{"compound": "orthorhombic KLaTi2O6", "space_group": "Amm2, no. 38", "system": "+1.2% shear strain between [001] and [100]", "method": "GGA-PBEsol", "conduction-band effective mass [m_e]": 0.97}
{"compound": "FeMnNiPt", "space_group": "P4/mmm", "method": "MACE-MPA-0 (machine-learned potential)", "bulk elastic modulus [GPa]": 188}
{"compound": "HfMoS4", "space_group": "C2/m", "method": "PBE+D3(BJ)", "mean atomic volume [Å³ per atom]": 19}
{"compound": "cubic BAl3N4", "space_group": "P-43m, no. 215", "method": "GGA-PBE", "remark": "without LO-TO splitting", "ω_max(Γ) [cm-1]": 752}
{"compound": "hexagonal Cr2SbTe", "space_group": "P-6m2, no. 187", "system": "-1.2% biaxial strain in the (0001) plane", "method": "DFT-LDA", "magnetic moment [μB/atom]": 1.6}
{"compound": "cubic Zr4Co7Ge6", "space_group": "Im-3m, no. 229", "system": "-1.5% uniaxial strain along [001]", "method": "MACE-MPA-0 (machine-learned potential)", "energy difference ΔE with respect to the unstrained lattice [meV atom⁻¹]": 2.180, "uniaxial stress (+ tensile, − compressive) [GPa]": -3.188}
{"compound": "Ir3Co7", "space_group": "P3m1", "method": "GGA-PBEsol", "DOS near EF (about ±0.2 eV) [states/eV per atom]": 1.042, "spin polarisation in the vicinity of the Fermi level [%]": -19.36, "maximum atom-resolved spin moment [μB]": 1.640}
{"compound": "monoclinic ZrSiC2", "space_group": "Cm, no. 8", "method": "SevenNet-0 (machine-learned potential)", "isotropic shear modulus μ (Hill approximation) [GPa]": 51.84, "E_VRH [GPa]": 141.3, "νH": 0.363, "longitudinal sound velocity vl (polycrystalline) [km s⁻¹]": 7.340, "transverse acoustic velocity vT in polycrystalline form [km s⁻¹]": 3.403, "elastic Debye temperature θD [K]": 481.7}
{"compound": "orthorhombic Ni3Pd3Sn2", "space_group": "Pmm2, no. 25", "method": "GGA-PBEsol", "formation energy per atom [eV per atom]": -0.3}
{"compound": "HfZrO4", "space_group": "Pc", "system": "+2% uniaxial strain along [010], other dimensions held", "method": "HSE06@PBE", "calculated Eg^dir [eV]": 6.164}
{"compound": "zinc-blende InP", "space_group": "F-43m", "method": "Vashishta (force field)", "mean atomic volume [Å³ per atom]": 25, "experiment": "volume 25.41 Å³/atom (diffraction)"}
{"compound": "orthorhombic Te2Ta2O9", "space_group": "Fdd2, no. 43", "method": "PBE0", "calculated Eg [eV]": 4.8}
{"compound": "monoclinic Ag6STeCl2", "space_group": "C2, no. 5", "method": "PET-MAD-S 1.6 (machine-learned potential)", "remark": "doubtful: it relaxed to a cell whose proportions differ from the given one's by over 8%", "mean atomic volume [Å³ per atom]": 23}
{"compound": "α-GeTe", "space_group": "R3m, no. 160", "system": "+2.4% uniaxial strain along [0001]", "method": "GGA-PBEsol", "remark": "without LO-TO splitting", "ω_max(Γ) [cm-1]": 134, "experiment": "unstrained GeTe (rhombohedral, R3m): highest zone-centre phonon 122 cm⁻¹ (A1 mode, Raman)"}
{"compound": "trigonal Sn3S5Se", "space_group": "P3m1, no. 156", "method": "optB88-vdW", "conduction-band effective mass [m_e]": 0.37}
{"compound": "tetragonal Cr2OSe", "space_group": "P-4m2, no. 115", "method": "GGA-PBE", "remark": "not the ground state", "DOS near EF (about ±0.2 eV) [states/eV per atom]": 0.324, "average Fermi velocity [10⁵ m/s]": 2.052, "spin polarisation in the vicinity of the Fermi level [%]": 44.38, "maximum atom-resolved spin moment [μB]": 2.793}